[r²SCAN] PtSnSeS2 (C2/m, #12), under biaxial strain of -0.75% in the (010) plane: calculated energy band gap = 1.3 eV
[HSE] La2TeSeHF (Imm2): formation energy per atom = -2.3 eV per atom
[EAM (force field)] Fe-Al compound Fe5Al2 (R-3m, #166): average volume per atom = 13 Å³ per atom
[HSE] ordered W0.5Mo0.5O3 (R3m, #160), under an applied pressure of 8 GPa (remark: doubtful: two programs disagree under PBEsol): calculated smallest direct gap = 3.286 eV
[HSE] MnInAl (P42/mmc) (remark: not the ground state): magnetization M = 1.2 μB per atom
[r²SCAN+rVV10] GeS2 (germanium disulphide) (P21/c, #14), with the lattice vectors of SiS2: calculated smallest direct gap = 2.677 eV
[r²SCANh+SOC] double perovskite Ba2ScSbO6: calculated smallest direct gap = 5.179 eV [experimental value: band gap = 4.2 eV (powder, diffuse reflectance)]
[r²SCAN+SOC] TiZrWN3 (P-6): ρλ along the c-axis = 18.50 10⁻¹⁶ Ω m²
[r²SCAN+SOC] Fr2NbSeCl5 (I4mm, #107), uniaxial strain ∥ [001]: +3%: calculated smallest direct gap = 1.945 eV
[DFT-LDA] copper silicide (CuSi2) (Fm-3m, #225): calculated energy band gap = 0.0 eV
[GGA-PBEsol] Al6GaP4As3 (R3m, #160): me* = 0.33 mₑ
[GGA-PBEsol] TlSbF6 (R-3m), +1.5% shear strain between [1-100] and [11-20]: wavenumber of the lowest-lying optical phonon at the Brillouin zone centre (negative if imaginary) = 19.97 cm-1, mean high-frequency relative permittivity = 2.452, static refractive index n(0) averaged over directions = 1.566
[PET-OMat-S (machine-learned potential)] Ba-Cu-Ga compound BaCuGa3 (I4mm, #107): wavenumber of the lowest-lying optical phonon at the Brillouin zone centre (negative if imaginary) = 70.85 cm-1
[GGA-PBEsol] magnesium tin sulfide (MgSnS2) (P3m1, #156): elastic constant C13 = 37.49 GPa, elastic constant C33 = 76.43 GPa, elastic constant C44 = 14.31 GPa, Voigt-Reuss-Hill Poisson ratio ν_VRH = 0.353, isotropic aggregate VP = 4.532 km/s, polycrystalline shear wave velocity = 2.159 km/s
[GGA-PBEsol] Ru-Ti-Al compound Ru3Ti2Al (P-3m1, #164): average volume per atom = 14 Å³ per atom
[HSE] SrZnO2 (strontium zincate) (Pnma, #62), under an applied pressure of 8 GPa (remark: without LO-TO splitting): highest phonon wavenumber at q = 0 (without LO–TO splitting) = 674 cm-1